Simulation summary

When SnTe2 [P2_1/c] is calculated with HSE06+D3(BJ), the calculated direct band gap is 1.199 eV.
When MgYAgAu [I4/mmm] is calculated with WC (remark: doubtful: it includes the strain energy of another functional's geometry), the ΔE_mix vs. P4/mmm MgYAu2 and P4/mmm MgYAg2 is -9.969 meV atom⁻¹.
When ordered Ga0.5In0.5As [R-3m] is calculated with DFT (LDA), the minimum optical phonon frequency ω_min at the Γ point (imaginary modes negative) is 83.97 cm⁻¹.
When SrIn2I4 [C2/m] (biaxially strained by -1.6% in the (010) plane) is calculated with r²SCAN50, the calculated VBM–CBM gap is 4.72 eV.
We ran DFT-PBEsol on ordered InP0.4As0.6 [C2] and found that its bulk elastic modulus is 60 GPa.
We ran DFT-r2SCAN on BaSrMgB2S6 [Cm] (biaxially strained by -2% in the (100) plane) and found that its minimum optical phonon frequency ω_min at the Γ point (imaginary modes negative) is -51.76 cm⁻¹, its average ε∞ is 4.747 and its static refractive index n(0) averaged over directions is 2.179.
When ordered Sn0.1Si0.9 [Imm2] is calculated with PET-OMAD-S (machine-learned potential), the Hill-averaged shear modulus GH is 43.10 GPa, the Young's modulus (Voigt–Reuss–Hill average) is 109.7 GPa, the Voigt-Reuss-Hill Poisson ratio ν_VRH is 0.273, the HV (empirical estimate) is 6.508 GPa, the polycrystalline P-wave velocity is 6.887 km s⁻¹ and the S-wave velocity of the polycrystalline material is 3.849 km s⁻¹.
We ran PET-MAD-S 1.6 (machine-learned potential) on MgCdF4 [I41md] and found that its Hill-averaged shear modulus GH is 27.86 GPa, its Young's modulus (Voigt–Reuss–Hill average) is 75.85 GPa, its largest normal-mode wavenumber at the simulation cell's Brillouin-zone center is 522.2 cm⁻¹, its ΔE_mix vs. P42/mnm MgF2 and P42/mnm CdF2 is 22.41 meV atom⁻¹, its Voigt-Reuss-Hill Poisson ratio ν_VRH is 0.361 and its polycrystalline P-wave velocity is 5.322 km s⁻¹.
When GaS [Pnnm] is calculated with DFT-r2SCAN (remark: without LO-TO splitting), the highest Γ-point phonon frequency is 399 cm⁻¹. When GaS (layered hexagonal, P63/mmc) is measured, the highest zone-centre phonon is 359 cm⁻¹ (Raman spectroscopy).
We ran rev-vdW-DF2 on Hf3SeS5 [R3] and found that its calculated VBM–CBM gap is 0.92 eV. Experiment gives Hf3SeS5 (alloy, P-3m1) a band gap of 1.73 eV (300 K, optical absorption edge).
When LaAg2ZnIn [Cmcm] is calculated with DFT-r2SCAN, the mean density of states in a window of roughly ±0.4 eV centred on EF is 0.595 states/eV per atom and the largest normal-mode wavenumber at the simulation cell's Brillouin-zone center is 207.9 cm⁻¹.
When ordered BeZnTe1.5Se0.5 [Pm] is calculated with MN12-L, the calculated VBM–CBM gap is 1.72 eV.
We ran DFT-r2SCAN on ScTiPt2 [P4/mmm] and found that its ρλ perpendicular to the c-axis is 7.481 10⁻¹⁶ Ω m² and its ρ × λ parallel to the c axis is 27.35 10⁻¹⁶ Ω m².
We ran WC on RbLiZnO2 [P3m1] and found that its V/N is 13.4 Å³/atom.
We ran DFT-HSE06 on ordered VTa0.5Nb0.5C2 [Pmm2] and found that its mean density of states in a window of roughly ±0.2 eV centred on EF is 0.339 states/eV per atom.
When TiCoSi [P-62m] is calculated with DFT (LDA), the mean density of states in a window of roughly ±0.2 eV centred on EF is 0.727 states/eV per atom.
We ran DFT-HSE06 on BaFeAsO6 [P312] (remark: not the ground state) and found that its ΔHf is -1.64 eV/atom.
We ran GAM on H4SnNI3 [R3] and found that its bulk elastic modulus is 9 GPa.
When Al2CO [R-3m] (biaxially strained by +3% in the (11-20) plane) is calculated with DFT-PBEsol, the calculated VBM–CBM gap is 0.22 eV.
When Ti3ZnAlIn [I4/mmm] is calculated with DFT-HSE06, the calculated VBM–CBM gap is 0.00 eV.
When Hf3Ge3N8 [R-3m] is calculated with SevenNet-l3i5 (machine-learned potential), the Hill-averaged shear modulus GH is 103.0 GPa, the Young's modulus (Voigt–Reuss–Hill average) is 260.3 GPa, the elastic stiffness coefficient c11 is 332.1 GPa, the elastic stiffness coefficient c12 is 107.6 GPa, the elastic stiffness coefficient c13 is 108.2 GPa and the elastic stiffness coefficient c33 is 340.9 GPa.
We ran DFT-PBEsol on Nb2AuC [R3m] and found that its room-temperature resistivity is 31.9 μΩ-cm.
We ran WC on Ca3NbO4 [P2/c] (on the lattice of Ca3VO4) and found that its mean density of states in a window of roughly ±0.4 eV centred on EF is 0.204 states/eV per atom.
We ran DFT (LDA) on 4H-SnS2 [P63mc] and found that its calculated direct band gap is 1.463 eV. Measurements on SnS2 (CdI2 type, P-3m1) find a smallest direct gap of 2.88 eV (single crystal, forbidden direct transitions, optical absorption).
When Ru2IrNi2Al5 [P4mm] (+1.5% uniaxial strain parallel to [100]) is calculated with SCAN, the mean density of states in a window of roughly ±0.2 eV centred on EF is 0.389 states/eV per atom.
When ordered InP0.6As0.2Sb0.2 [Cm] (biaxially strained by +1.5% in the (001) plane) is calculated with DFT-PBEsol, the V/N is 28.0 Å³/atom.
We ran DFT-PBEsol on Sr2HgO2Cl2 [C2/m] (biaxially strained by +0.5% in the (001) plane) and found that its minimum optical phonon frequency ω_min at the Γ point (imaginary modes negative) is 46.06 cm⁻¹, its average ε∞ is 3.599 and its static refractive index n(0) averaged over directions is 1.897.
When CdRuPdIn [F-43m] is calculated with AM05, the V/N is 16.3 Å³/atom.
We ran DFT-PBEsol on BaIr2As2 [I4/mmm] (remark: doubtful: it relaxed to a cell whose proportions differ from the given one's by over 8%) and found that its V/N is 20.8 Å³/atom.
When ordered Mg0.75Zn0.25S0.75Te0.25 [Pm] is calculated with r²SCAN+rVV10, the V/N is 24.0 Å³/atom.
When SbAsO4 [I4_1/a] is calculated with WC, the harmonic mean of the directional hole effective masses is 0.958 m_e.
When RbScGeCl6 [P312] (biaxially strained by -1.5% in the (10-10) plane) is calculated with GW (G₀W₀@PBE), the calculated direct band gap is 5.774 eV.